cubic double perovskite GaO6Sr2Ta by LAK -> volume 13 Å³/atom [experiment: GaO6Sr2Ta (I4/m): volume = 12.27 Å³/atom (298 K, diffraction)]
cubic AgF6GaK2 (space group Fm-3m) by CHGNet 0.3.0 (machine-learned potential) -> volume 16 Å³/atom